First-principles data

When Li2AgIn (F-43m) is calculated with DFT (PBEsol), the volume is 17.0 Å³/atom. In the lab, it shows a volume of 17.74 Å³/atom (diffraction).
When Ca$_{2}$MgCrO$_{6}$ (I4/m, no. 87) is calculated with HSE06 hybrid DFT, the volume is 10.7 Å³/atom.
When InGa$_{3}$Sb$_{3}$As (Pmm2, no. 25) is calculated with DFT (PBEsol), the volume is 28.4 Å³/atom.
We ran PET-OMat-S (machine-learned potential) on MnAl$_{5}$ (Amm2, no. 38) and found that its volume is 14.4 Å³/atom.
We ran r2SCAN meta-GGA on Ba$_{4}$N$_{2}$HBr (R-3m, no. 166) ((0001)-plane biaxial strain: -1.5%) and found that its volume is 26.1 Å³/atom.
When PtNi$_{5}$Sn$_{2}$ (I4/mmm, no. 139) is calculated with SevenNet-l3i5 (machine-learned potential), the volume is 13.7 Å³/atom.
When GaBNAs (P-6m2, no. 187) ((0001)-plane biaxial strain: -3%) is calculated with rev-vdW-DF2, the volume is 15.4 Å³/atom.
We ran HISS on SrCaIn2Sn8 (C2/m) and found that its volume is 28.7 Å³/atom.
We ran r²SCAN+SOC on Ag$_{2}$CdSiTe$_{4}$ (I-42m, no. 121) and found that its volume is 31.6 Å³/atom.
We ran HSE06 hybrid DFT on NbGa (Cmcm) and found that its volume is 16.4 Å³/atom.
When Ru2Ir3Ag (P4/mmm) is calculated with MACE-MPA-0 (machine-learned potential), the volume is 14.8 Å³/atom.
When Heusler HfRu$_{2}$Sn is calculated with SCAN, the volume is 16.1 Å³/atom.
When RuGe$_{2}$ (C2/m, no. 12) (external pressure of 20 GPa) is calculated with PET-OMAD-S (machine-learned potential), the volume is 13.8 Å³/atom.
We ran r²SCAN+rVV10 on CoCu2Pd2 (P3m1) (at 16 GPa) and found that its volume is 12.9 Å³/atom.
We ran PET-OMAD-S (machine-learned potential) on AgCuScAlS$_{4}$ (I-4, no. 82) and found that its volume is 20.4 Å³/atom.
When K2MgH4 (I4/mmm) is calculated with r2SCAN meta-GGA, the volume is 15.5 Å³/atom. In the lab, it shows a volume of 15.82 Å³/atom (diffraction).
We ran HSE06 hybrid DFT on MoCo$_{2}$Au$_{2}$ (P-3m1, no. 164) and found that its volume is 15.3 Å³/atom.
When CsRbCl$_{2}$ (P4/mmm, no. 123) is calculated with PET-MAD-S 1.6+D3(BJ) (machine-learned potential), the volume is 32.1 Å³/atom.
We ran DFT (PBEsol) on SrPbO3 (I4/mcm) and found that its volume is 14.7 Å³/atom. In the lab, SrPbO3 (Pnma) shows a volume of 14.54 Å³/atom (diffraction).
When CuAl$_{7}$ (Fmmm, no. 69) is calculated with r²SCAN+SOC, the volume is 15.3 Å³/atom.
We ran HSE06 hybrid DFT on MnPtBr$_{6}$ (R-3, no. 148) and found that its volume is 26.9 Å³/atom.
When BaMg$_{3}$SnN$_{4}$ (Cm, no. 8) is calculated with PET-OMat-S (machine-learned potential), the volume is 15.1 Å³/atom.
When YCuTe2 (Cm) is calculated with BLYP, the volume is 30.9 Å³/atom.
We ran DFT (PBEsol) on HfNbO4 (I-4m2) (at 8 GPa) and found that its volume is 12.8 Å³/atom.